{"formula": "fergusonite GdNbO4", "xc": "hybrid DFT (HSE06)", "computed maximum bandgap in the neighbourhood of the Fermi energy [eV]": 5.140, "computed highest occupied to lowest unoccupied eigenvalue gap [eV]": 5.140, "maximum local spin moment [Bohr magnetons]": 6.940, "expt.": "band gap = 4.93 eV (monoclinic fergusonite, powder, UV-vis diffuse reflectance)"}
{"formula": "Mg2SiO4", "sg": "Fd-3m", "case": "Mo substituting for Mg, 1 in 16", "xc": "hybrid DFT (HSE06)", "computed maximum bandgap in the neighbourhood of the Fermi energy [eV]": 3.267, "computed highest occupied to lowest unoccupied eigenvalue gap [eV]": 2.954, "net magnetic moment of the simulation cell (spin only) [Bohr magnetons]": 2, "maximum local spin moment [Bohr magnetons]": 1.329, "expt.": "undoped Mg2SiO4 (forsterite, Pnma): band gap = 8.7 eV (300 K, normal-incidence specular reflectance)"}
{"formula": "Y2Sc3In3N8", "sg": "Cmm2", "xc": "DD-r2SCANH", "computed maximum bandgap in the neighbourhood of the Fermi energy [eV]": 2.559, "computed highest occupied to lowest unoccupied eigenvalue gap [eV]": 2.559}
{"formula": "Ga2Al3As4Sb", "sg": "Imm2", "xc": "hybrid DFT (HSE06)", "computed maximum bandgap in the neighbourhood of the Fermi energy [eV]": 1.508, "computed highest occupied to lowest unoccupied eigenvalue gap [eV]": 1.508}
{"formula": "Al2O3", "sg": "Pbcn", "xc": "N12-SX", "computed maximum bandgap in the neighbourhood of the Fermi energy [eV]": 8.069, "computed highest occupied to lowest unoccupied eigenvalue gap [eV]": 8.069, "expt.": "Al2O3 (phase not stated): band gap = 9.0 eV (approximate)"}
{"formula": "MgSc6SnN8", "sg": "P-42m", "xc": "DFT-LDA", "computed maximum bandgap in the neighbourhood of the Fermi energy [eV]": 1.854, "computed highest occupied to lowest unoccupied eigenvalue gap [eV]": 1.854}
{"formula": "chalcopyrite AgAlTe2", "case": "mercury substitutional on aluminum (Hg_Al), sublattice concentration 1/8", "xc": "hybrid DFT (HSE06)", "computed maximum bandgap in the neighbourhood of the Fermi energy [eV]": 1.877, "computed highest occupied to lowest unoccupied eigenvalue gap [eV]": 0.000, "expt.": "undoped AgAlTe2 (chalcopyrite, I-42d): band gap = 2.35 eV"}
{"formula": "stannite Cu2HgSiTe4", "sg": "I-42m", "case": "bismuth substitutional on tellurium (Bi_Te), sublattice concentration 1/16", "xc": "hybrid DFT (HSE06)", "computed maximum bandgap in the neighbourhood of the Fermi energy [eV]": 0.356, "computed highest occupied to lowest unoccupied eigenvalue gap [eV]": 0.000}
{"formula": "Mg6W3O14N", "sg": "Cm", "case": "intermediate pair configuration", "xc": "hybrid DFT (HSE06)", "computed maximum bandgap in the neighbourhood of the Fermi energy [eV]": 3.127, "computed highest occupied to lowest unoccupied eigenvalue gap [eV]": 3.127}
{"formula": "InGaAl3Sb5", "sg": "Cm", "case": "Sn substituting for Sb (next to 3 Al and 1 In), 10% Sn", "xc": "hybrid DFT (HSE06)", "computed maximum bandgap in the neighbourhood of the Fermi energy [eV]": 0.954, "computed highest occupied to lowest unoccupied eigenvalue gap [eV]": 0.000}
{"formula": "Ga2Se3", "sg": "C2/m", "xc": "DD-r2SCANH", "computed maximum bandgap in the neighbourhood of the Fermi energy [eV]": 2.366, "computed highest occupied to lowest unoccupied eigenvalue gap [eV]": 2.366, "expt.": "Ga2Se3 (Cc): band gap = 2.28 eV (optical absorption edge)"}
{"formula": "Ga7AlN8", "sg": "P3m1", "xc": "hybrid DFT (HSE06)", "computed maximum bandgap in the neighbourhood of the Fermi energy [eV]": 3.394, "computed highest occupied to lowest unoccupied eigenvalue gap [eV]": 3.394}
{"formula": "LiBr", "sg": "F-43m", "case": "Se substituting for Br, 1 in 27", "xc": "DD-r2SCANH", "remark": "doubtful", "computed maximum bandgap in the neighbourhood of the Fermi energy [eV]": 3.629, "expt.": "undoped LiBr (rock salt, Fm-3m): band gap = 7.6 eV (mostly low-temperature values)"}
{"formula": "Na2H6N4C4O5F", "sg": "Cm", "case": "two solute atoms near each other", "xc": "hybrid DFT (HSE06)", "computed maximum bandgap in the neighbourhood of the Fermi energy [eV]": 3.281, "computed highest occupied to lowest unoccupied eigenvalue gap [eV]": 3.281}
{"formula": "Ge4SSe3", "sg": "P2_1", "case": "phosphorus substitutional on sulfur (P_S), sublattice concentration 1/4", "xc": "hybrid DFT (HSE06)", "computed maximum bandgap in the neighbourhood of the Fermi energy [eV]": 1.062, "computed highest occupied to lowest unoccupied eigenvalue gap [eV]": 0.000, "expt.": "GeS0.25Se0.75 (alloy, Pnma): band gap = 1.27 eV (nanostructure, diffuse reflectance)"}
{"formula": "Rb2CaThSe4", "sg": "P2/m", "case": "neutral Se vacancy (next to 1 Ca and 2 Th), 32-atom cell", "xc": "hybrid DFT (HSE06)", "computed maximum bandgap in the neighbourhood of the Fermi energy [eV]": 2.140, "computed highest occupied to lowest unoccupied eigenvalue gap [eV]": 0.573}
{"formula": "Cs2CaCd2O4", "sg": "C2/m", "case": "neutral calcium antisite on the cadmium site (Ca_Cd), 27-atom supercell", "xc": "DD-RSH-CAM", "computed maximum bandgap in the neighbourhood of the Fermi energy [eV]": 4.125, "computed highest occupied to lowest unoccupied eigenvalue gap [eV]": 4.125}
{"formula": "Mg2InSbN4", "sg": "Pmn21", "case": "Ag substituting for Mg, 1 in 16", "xc": "HISS", "remark": "doubtful", "computed maximum bandgap in the neighbourhood of the Fermi energy [eV]": 1.545}
{"formula": "tetragonal scheelite BiVO4", "case": "niobium substitutional on vanadium (Nb_V), sublattice concentration 1/4", "xc": "DFT (PBEsol)", "computed maximum bandgap in the neighbourhood of the Fermi energy [eV]": 2.092, "computed highest occupied to lowest unoccupied eigenvalue gap [eV]": 2.092}
{"formula": "Rb4PbBr6", "sg": "R-3c", "case": "selenium substitutional on bromine (Se_Br), 8.33% Se doping", "xc": "DFT (r2SCAN)", "computed maximum bandgap in the neighbourhood of the Fermi energy [eV]": 3.207, "computed highest occupied to lowest unoccupied eigenvalue gap [eV]": 0.468}
{"formula": "In5Ga2P5As2", "sg": "Cm", "case": "tin substitutional on indium (Sn_In) (site 1 of 5), sublattice concentration 1/15", "xc": "DFT (r2SCAN)", "computed maximum bandgap in the neighbourhood of the Fermi energy [eV]": 0.493, "computed highest occupied to lowest unoccupied eigenvalue gap [eV]": 0.000}
{"formula": "CaC2-III", "case": "boron substitutional on carbon (B_C) (5-fold site), sublattice concentration 1/16", "xc": "DFT-LDA", "remark": "doubtful", "computed maximum bandgap in the neighbourhood of the Fermi energy [eV]": 1.013}
{"formula": "NaBS2", "sg": "R-3c", "case": "tellurium substitutional on sulfur (Te_S) (2-fold site), sublattice concentration 1/24", "xc": "vdW-DF-C09", "computed maximum bandgap in the neighbourhood of the Fermi energy [eV]": 2.480, "computed highest occupied to lowest unoccupied eigenvalue gap [eV]": 2.480}
{"formula": "Na4LiI5", "sg": "R-3m", "case": "neutral I vacancy (site 2 of 3), 30-atom cell", "xc": "DD-r2SCANH", "computed maximum bandgap in the neighbourhood of the Fermi energy [eV]": 3.236, "computed highest occupied to lowest unoccupied eigenvalue gap [eV]": 1.407, "net magnetic moment of the simulation cell (spin only) [Bohr magnetons]": 1, "maximum local spin moment [Bohr magnetons]": 0.023}
{"formula": "InGa3Al2N6", "sg": "P3m1", "xc": "DFT (PBEsol)", "computed maximum bandgap in the neighbourhood of the Fermi energy [eV]": 0.969, "computed highest occupied to lowest unoccupied eigenvalue gap [eV]": 0.969}
{"formula": "K3Cd3OCl8", "sg": "P1", "case": "two solute atoms near each other", "xc": "hybrid DFT (HSE06)", "remark": "doubtful", "computed maximum bandgap in the neighbourhood of the Fermi energy [eV]": 2.065}
{"formula": "ferroelectric RbH2PO4", "sg": "Fdd2", "case": "neutral Rb vacancy, 32-atom cell", "xc": "SCAN", "computed maximum bandgap in the neighbourhood of the Fermi energy [eV]": 5.711, "computed highest occupied to lowest unoccupied eigenvalue gap [eV]": 0.000}
{"formula": "Cu2MnSiSe4", "sg": "Pmn21", "case": "Bi substituting for Si, 1 in 4", "xc": "HISS", "computed maximum bandgap in the neighbourhood of the Fermi energy [eV]": 1.291, "computed highest occupied to lowest unoccupied eigenvalue gap [eV]": 0.668, "net magnetic moment of the simulation cell (spin only) [Bohr magnetons]": 19, "maximum local spin moment [Bohr magnetons]": 4.553}
{"formula": "β-RbCO2", "case": "neutral carbon vacancy (V_C), 32-atom supercell", "xc": "hybrid DFT (HSE06)", "computed maximum bandgap in the neighbourhood of the Fermi energy [eV]": 3.709, "computed highest occupied to lowest unoccupied eigenvalue gap [eV]": 3.709}
{"formula": "K4H4Se2Mo5O23", "sg": "C2", "case": "fluorine substitutional on oxygen (F_O) (site 1 of 24), sublattice concentration 1/46", "xc": "DD-PBE0", "remark": "doubtful", "computed maximum bandgap in the neighbourhood of the Fermi energy [eV]": 3.756}
{"formula": "In5Ga3Te3Se5", "sg": "P1", "case": "neutral selenium vacancy (V_Se) (site 1 of 5), 32-atom supercell", "xc": "HSE06+D3(BJ)", "computed maximum bandgap in the neighbourhood of the Fermi energy [eV]": 0.871, "computed highest occupied to lowest unoccupied eigenvalue gap [eV]": 0.871}
{"formula": "Ba4PbSn3O12", "sg": "Im-3m", "case": "Ge substituting for Sn, 1 in 6", "xc": "r2SCANh", "remark": "doubtful", "computed maximum bandgap in the neighbourhood of the Fermi energy [eV]": 1.171}